BeZnS2 (#8) by r2SCAN+D3(BJ)-ATM → calculated band-gap energy 3.49 eV
Ca2Ti2SnO8 (#12) by LDA → calculated band-gap energy 3.01 eV
HgZn3SeTe3 (#160), at p = 1 GPa by GW (G₀W₀@r2SCAN) → calculated band-gap energy 0.76 eV
Hg2STe (P3m1), on the lattice of Cd2STe by r2SCAN0 (remark: doubtful: the k-mesh, or the interpolation on it, may be too coarse) → calculated band-gap energy 0.41 eV
V2HfWS8 (#25), constrained to the V2TiWS8 lattice by rVV10 → calculated band-gap energy 0.00 eV
Rb3KS2 (#115) by HSE06 → calculated band-gap energy 2.94 eV
rhombohedral barium titanate (#160) by HSE06 → calculated band-gap energy 3.75 eV; vs expt.: BaTiO3 (perovskite, P4mm): band gap 3.3 eV (approximate)
PMCA CZTSe by HSE06 (remark: doubtful) → calculated band-gap energy 0.45 eV; vs expt.: Cu2ZnSnSe4 (tetragonal (kesterite or stannite), I-4): band gap 0.93 eV (300 K, spectroscopic ellipsometry)